Calculated properties

With r2SCAN, we obtain for C40 niobium disilicide (space group P6_422, No. 181) (biaxial ε_∥ = -3.6%, (0001) plane) a volume per atom of 14 Å^3/atom. In the lab, unstrained NbSi2 (P6222) shows a volume of 14.60 Å³/atom (diffraction).
Calculations on Cd5ZnSe6 (space group P-3m1, No. 164) with PBEsol yield a volume per atom of 22 Å^3/atom.
Calculations on zinc-blende ZnSe (space group F-43m) (+1.2% uniaxial strain along [110]) with MACE-MPA-0 (machine-learned potential) yield a volume per atom of 24 Å^3/atom. Experiment gives unstrained ZnSe (F-43m) a volume of 22.55 Å³/atom (diffraction).
With PET-MAD-S 1.6+D3(BJ) (machine-learned potential), we obtain for 2H-carborundum (space group P6_3mc, No. 186) (ε_[1-100] = -2%, uniaxial) a volume per atom of 10 Å^3/atom. In experiments on unstrained SiC (P63mc), the volume is 10.34 Å³/atom (diffraction).
Calculations on Mg2STe (space group R-3m) with PBE yield a volume per atom of 22 Å^3/atom.
With PET-OMat-S (machine-learned potential), we obtain for CoPtGeSi (space group Pmm2, No. 25) a volume per atom of 14 Å^3/atom.
With r2SCAN, we obtain for lead tin tetrafluoride (PbSnF4) (space group C222_1, No. 20) a volume per atom of 18 Å^3/atom.
Calculations on HfNbN2 (space group P-6m2, No. 187) with PET-OMat-S (machine-learned potential) yield a volume per atom of 11 Å^3/atom.
With MACE-MPA-0 (machine-learned potential), we obtain for MgCdZnO3 (space group Imm2, No. 44) (ε_[100] = +3%, uniaxial) a volume per atom of 14 Å^3/atom.
With PET-OMat-S (machine-learned potential), we obtain for La2CoIn5Ga5 (space group I-4m2, No. 119) (biaxial ε_∥ = +1%, (100) plane) a volume per atom of 24 Å^3/atom.
Calculations on HfSnO4 (space group Cmmm) with PW91 yield a volume per atom of 13 Å^3/atom.
With PBE, we obtain for orthorhombic distrontium silicide (biaxial ε_∥ = -0.75%, (010) plane) a volume per atom of 33 Å^3/atom. In the lab, unstrained Sr2Si (Pnma) shows a volume of 33.35 Å³/atom (diffraction).
With PBE, we obtain for baddeleyite (zirconium oxide) (biaxial ε_∥ = +0.75%, (001) plane) a volume per atom of 12 Å^3/atom. In experiments on unstrained ZrO2 (P21/c), the volume is 11.88 Å³/atom (diffraction).
Calculations on Nb2O5 (space group Pmm2) with LDA yield a volume per atom of 12 Å^3/atom. Measurements on Nb2O5 (C2/c) find a volume of 11.91 Å³/atom (diffraction).
Calculations on MgCdW2O8 (space group P2, No. 3) with PET-OMat-S (machine-learned potential) yield a volume per atom of 12 Å^3/atom.
Calculations on hafnium monophosphide (HfP) (space group P6_3/mmc, No. 194) with LDA yield a volume per atom of 18 Å^3/atom.
Calculations on SrNi2Cr2O8 (space group P1) with PBE+U yield a volume per atom of 12 Å^3/atom.
With PET-OMat-S (machine-learned potential), we obtain for disilver carbonate (Ag2CO3) (space group C2/m, No. 12) (pressurized to 2.5 GPa) a volume per atom of 13 Å^3/atom. Experiment gives Ag2CO3 (P21/m) at ambient pressure a volume of 12.57 Å³/atom (diffraction).
Calculations on wurtzite InP (space group P63mc) with PBE yield a volume per atom of 26 Å^3/atom. Measurements on InP (F-43m) find a volume of 25.03 Å³/atom (diffraction).
With PBEsol, we obtain for Sn2SeTe (space group Cm) a volume per atom of 29 Å^3/atom.
With PBEsol, we obtain for AuCdSn2 (space group P-3m1, No. 164) (biaxial ε_∥ = -1.5%, (10-10) plane) a volume per atom of 24 Å^3/atom.
Calculations on CoAl2 (space group P-3m1, No. 164) with EAM (force field) (remark: doubtful: it relaxed to a cell whose proportions differ from the given one's by over 8%) yield a volume per atom of 15 Å^3/atom.
With revPBE, we obtain for ZrGe2SiO8 (space group Cmmm, No. 65) a volume per atom of 10 Å^3/atom.
With WC, we obtain for Na2CuCl3 (space group P-3m1, No. 164) (pressurized to 6 GPa) a volume per atom of 17 Å^3/atom.
Calculations on marcasite-type RuAs2 (space group Pnnm) with r2SCAN+rVV10 yield a volume per atom of 17 Å^3/atom. When it is measured, the volume is 16.61 Å³/atom (diffraction).
With PET-OMat-S (machine-learned potential), we obtain for Mg4CuO5 (space group I4/mmm, No. 139) a volume per atom of 10 Å^3/atom.
With PBE, we obtain for HoMo3Ni9 (space group Imm2, No. 44) a volume per atom of 13 Å^3/atom.
With MACE-MPA-0 (machine-learned potential), we obtain for AgGaSeS (space group I212121) a volume per atom of 24 Å^3/atom.
Calculations on CuAu-ordered Ga2SbAs (biaxial ε_∥ = -0.5%, (001) plane) with RPBE+SOC yield a volume per atom of 28 Å^3/atom.
With PET-MAD-S 1.6 (machine-learned potential), we obtain for KBiO2 (space group R-3m, No. 166) (pressurized to 15 GPa) a volume per atom of 15 Å^3/atom. When KBiO2 (C2/c) at ambient pressure is measured, the volume is 18.92 Å³/atom (diffraction).
Calculations on LiAg3 (space group I4/mmm, No. 139) (biaxial ε_∥ = +0.5%, (001) plane) with PBEsol yield a volume per atom of 16 Å^3/atom.
With WC, we obtain for CdZnGeO4 (space group Pmc2_1, No. 26) (pressurized to 4 GPa) a volume per atom of 10 Å^3/atom.